Calculated properties

crystal	space group	system	functional	remark	volume [Å³ per atom]	observed
InS	I4/mmm	1.5 GPa	r2SCAN	-	21.9	InS (Pnnm) at ambient pressure: volume 23.29 Å³/atom (diffraction)
CrIr$_2$	C2/m	-	PBEsol	-	13.1	-
Nb$_4$Ir$_3$Rh	Pmmm	-	r2SCAN	-	15.8	-
La$_4$VP$_2$Se	P2/m	-	r2SCAN	not the ground state	28.9	-
Sc$_3$Ni$_2$Ag	P4/mmm	(100) biaxial strain, ε = +1.2%	r2SCAN	-	17.3	-
Sc$_3$Hf$_2$TaPt$_6$	Cmmm	-	optB88-vdW	-	17.9	-
ordered Mg$_{0.5}$Zn$_{0.5}$Se	Fdd2	-	PBEsol	doubtful: it relaxed to a cell whose proportions differ from the given one's by over 8%	24.2	-
NbS	P-6m2	+0.75% uniaxial strain along [1-100]	rev-vdW-DF2	-	15.8	unstrained NbS (P-6m2): volume 15.55 Å³/atom (diffraction)
SrSiF	R$\bar{3}$m	-	HSE06	-	20.1	-
TiO$_2$	P6$_2$22	starting from the P6222 structure	r2SCAN	-	19.8	TiO2 (P42/mnm): volume 10.41 Å³/atom (diffraction)
Hf$_7$P$_3$	P6$_3$mc	-	HSE06	-	18.6	-
SnTeS4	P2/m	-	rev-vdW-DF2	-	23.7	-
Ba$_2$MgMoO$_6$	Fm$\bar{3}$m	-	PET-OMat-S (machine-learned potential)	-	13.7	-
C$_6$H$_{14}$N$_2$	P2$_1$/c	-	rVV10	-	7.5	volume 8.56 Å³/atom (170 K, diffraction)
TiCo6Al5	Cmmm	-	EAM (force field)	-	13.3	-
FrCrS2	R-3m	spins parallel	r2SCAN	-	24.0	-